Q: What does r2SCAN, Reuss's bound, as under hydrostatic pressure give for CuCrO$_{2}$ [#166]?
A: The bulk modulus B is 158 GPa.
Experiment gives CuCrO2 (R-3m) a bulk modulus of 156.7 GPa (powder, high-pressure X-ray diffraction).